Ba3YRu2O9 in P63/mmc was studied in r2SCAN, where its calculated band gap equals 0.70 eV. orthorhombic PS in Pbcn was studied in HSE06, where its calculated band gap equals 2.04 eV. orthorhombic BaB4S7 in Pmn21 was studied in HSE06, where its calculated band gap equals 3.71 eV. Within HSE06, brannerite-type Ti2ThO6 is found to have a calculated band gap of 4.72 eV. tetragonal MoCu2O4 in I41/amd was studied in HSE06, where its calculated band gap equals 3.08 eV. Within HSE06, SrGa4O7 in C2/c is found to have a calculated band gap of 4.35 eV. tetragonal Be4CdTe5 in I-4m2 was studied in DD-r²SCANH with spin-orbit coupling, where its calculated band gap equals 2.55 eV. orthorhombic C3S2 in Cmce was studied in GW (G0W0 from r²SCAN), where its calculated band gap equals 3.56 eV. Within HSE06, orthorhombic Sn8CrCd7Cu16Te16S16 in Fmm2 is found to have a calculated band gap of 0.57 eV. tetragonal Mn9Zn3O16 in P-4m2 was studied in HSE06, where its calculated band gap equals 2.81 eV. Within r²SCAN+D4, orthorhombic AgTe5 in Cmcm is found to have a calculated band gap of 0.00 eV. Ag2TeO3 in P21/c was studied in r²SCAN+rVV10, where its calculated band gap equals 2.03 eV. Within HSE06, In6Te7 in P21/m is found to have a calculated band gap of 0.00 eV. MgZnS2 in I-42d was studied in DD-r²SCANH with spin-orbit coupling, where its calculated band gap equals 4.77 eV. monoclinic TaLi3O4 in P2/c was studied in DD-r²SCANH with spin-orbit coupling, where its calculated band gap equals 7.56 eV. As measured, TaLi3O4 (alloy, Fm-3m) has a band gap of 4.65 eV. Within HSE06, spinel Al2CdO4 in Fd-3m is found to have a calculated band gap of 4.48 eV.